DFT results

optB88-vdW gives the (110) surface of TiMoN [#109] (7.4 Å thick) (remark: doubtful: it includes the strain energy of another functional's geometry) a surface energy γ of 2.96 J m-2.
SCAN gives a sheet of Sb2Se3 a valence band maximum below the vacuum level of 5.38 eV.
PET-OMat-S (machine-learned potential) gives Co2Ni2PtCuAl6 [#25] an average volume per atom of 12.6 Å³/atom.
LDA predicts that Vac_Ga^{0} (site 2 of 3) in Ga3AlN4 [#156] (simulation box of 32 atoms) (remark: doubtful: the moment doesn't fit the electron count, so bands are partly filled on this k-mesh) has a theoretical max. energy gap near EF of 2.086 eV and a theoretical E_LUMO − E_HOMO of 0.000 eV. Measurements on Ga3AlN4 (alloy, P63mc) find a band gap of 3.95 eV (film, 106 nm, 300 K, spectroscopic ellipsometry).
vdW-DF-cx predicts that the (10-10) surface of TiPdGe [P-62m] (15.1 Å film) has a theoretical electronic band gap of 0.00 eV.
PBE+D3(BJ) gives a 2D slab of BiSb3Se4Te2 [#6] (2-layer) an energy of cleavage of 0.42 J m-2.
MACE-MPA-0+D3(BJ) (machine-learned potential) gives the (010) surface of Ga5P4As [#8] (7.9 Å thick) a surface energy γ of 0.95 J m-2.
LDA predicts that the (11-20) surface of GaAl3P3As [#160] (5.8 Å thick) has an electron affinity (EA) of 5.36 eV.
PBE predicts that SrHBr (strontium hydride bromide) [#129] has a length of lattice vector a of 4.238 angstrom, a cell length c of 7.442 angstrom, a volumetric mass density of 4.187 g cm⁻³, a nearest-neighbor distance averaged over all atoms of 2.758 angstrom and an average distance d_avg from Br to the 9 nearest atoms of 3.303 angstrom. As measured, SrHBr (P4/nmm) has a = 4.254, c = 7.29 Å (diffraction) and a density of 4.22 g/cm³ (PbClF type, 298 K).
PBEsol gives TiSi (titanium monosilicide) [#65] a length of lattice vector a of 3.616 angstrom, a b lattice parameter of 4.127 angstrom and a cell length c of 3.786 angstrom.
LDA predicts that a 2D slab of BiSbSeTe2 [#160] (1-layer slab) has a valence band maximum below the vacuum level of 5.17 eV.
PBE+D3(BJ) predicts that a 2D slab of Y2Bi2Se3Te3 [#8] (2-layer) (remark: doubtful) has a valence band maximum below the vacuum level of 3.80 eV.
r2SCAN predicts that Re2AlB2 [#65] has a length of lattice vector a of 3.042 angstrom, a b lattice parameter of 11.53 angstrom and a cell length c of 3.024 angstrom.
r2SCAN gives the (110) surface of MoRuSi [#216] (8.1 Å thick) a mean density of states in a window of roughly ±0.2 eV centred on EF of 0.625 states/eV per atom.
r2SCAN+D4 gives a 2D slab of Sb2SSeTe [#160] (1-layer slab) (remark: doubtful) an electron affinity (EA) of 4.47 eV.
PBEsol predicts that Au_Pt in Ti2Pt2GeSi [#115] (1 out of 16) (remark: doubtful: the moment doesn't fit the electron count, so bands are partly filled on this k-mesh) has a net spin magnetisation per cell of 0.728 μ_B and a maximum local spin moment of 0.064 μ_B.